At the PBEsol level, tetragonal YCo2Ge2 (#139) shows a density of 7.665 g/cm³, a mean distance to the nearest neighbour of 2.451 Å, a lattice constant a of 3.904 Å, a lattice constant c of 10.01 Å and a mean distance from the Y site to its 16 nearest neighbours of 3.108 Å. In the lab, it shows a = 3.97, c = 10.06 Å (ThCr2Si2-type tetragonal, 300 K, powder x-ray diffraction).

According to rev-vdW-DF2, Al3B3N5As (P3m1) has a density of 3.663 g/cm³, a mean distance to the nearest neighbour of 1.732 Å, a lattice constant a of 2.798 Å, a lattice constant c of 17.28 Å and a mean distance from the Al site to its first shell of neighbours of 1.815 Å.

According to PBE, MoVSe4 (Cmmm) has a density of 6.054 g/cm³, a mean distance to the nearest neighbour of 2.476 Å, a lattice constant a of 8.620 Å, a lattice constant b of 8.738 Å, a lattice constant c of 3.371 Å and a mean distance from the Mo site to its 6 nearest neighbours of 2.522 Å.

According to PBEsol, cubic Ba2SnTiO6 (#225) (-2% uniaxial strain parallel to [001]) has a density of 6.737 g/cm³, a mean distance to the nearest neighbour of 2.150 Å, a shortest distance from Sn to its first shell of neighbours of 2.042 Å, a longest distance from Sn to its first shell of neighbours of 2.092 Å and a mean transverse strain of 0.538 %.

At the PBE level, orthorhombic Fe2SiP (#26) (magnetic moments reversed on every other (100) plane) shows a density of 6.247 g/cm³ and a mean distance to the nearest neighbour of 2.263 Å.

According to r²SCAN, tetragonal ordered In0.5Al0.5N (#122) has a density of 5.540 g/cm³, a mean distance to the nearest neighbour of 1.964 Å, a lattice constant a of 4.709 Å, a lattice constant c of 9.183 Å and a shortest distance from In to another atom of 2.165 Å.

According to rev-vdW-DF2, rhombohedral tungsten carbide (#160) has a density of 15.53 g/cm³, a mean distance to the nearest neighbour of 2.188 Å, a lattice constant a of 2.955 Å, a lattice constant c of 16.61 Å and a mean distance from the W site to its 3 nearest neighbours of 2.187 Å. Measurements on WC (simple hexagonal, P-6m2) find a density of 15.7 g/cm³.

According to PBE, ScCuTe2 (P3m1) has a density of 5.723 g/cm³, a mean distance to the nearest neighbour of 2.670 Å, a lattice constant a of 4.235 Å, a lattice constant c of 6.796 Å and a mean distance from the Te site to its first shell of neighbours of 2.727 Å.

At the PBE level, cubic Mo6GaAs (#200) ((001) biaxial strain, ε = -1%) shows a density of 9.928 g/cm³, a mean distance to the nearest neighbour of 2.537 Å, a shortest distance from Mo to its first shell of neighbours of 2.452 Å, a longest distance from Mo to its first shell of neighbours of 3.043 Å and a strain normal to the (001) plane of 0.725 %.

According to rev-vdW-DF2, HgPbSb2Te5 (P3m1) has a density of 7.444 g/cm³, a mean distance to the nearest neighbour of 3.089 Å, a lattice constant a of 4.414 Å, a lattice constant c of 17.04 Å and a mean distance from the Pb site to its 6 nearest neighbours of 3.225 Å.

At the r²SCAN level, cubic MgCdIn4Te8 (#216) shows a density of 5.758 g/cm³, a mean distance to the nearest neighbour of 2.876 Å, a lattice constant a of 12.31 Å and a mean distance from the Te site to its 4 nearest neighbours of 2.946 Å.

According to PBEsol, orthorhombic Nb4CN3 (#65) has a density of 8.329 g/cm³, a mean distance to the nearest neighbour of 2.172 Å, a lattice constant a of 6.222 Å, a lattice constant b of 8.794 Å, a lattice constant c of 3.102 Å and a mean distance from the Nb site to its 6 nearest neighbours of 2.198 Å.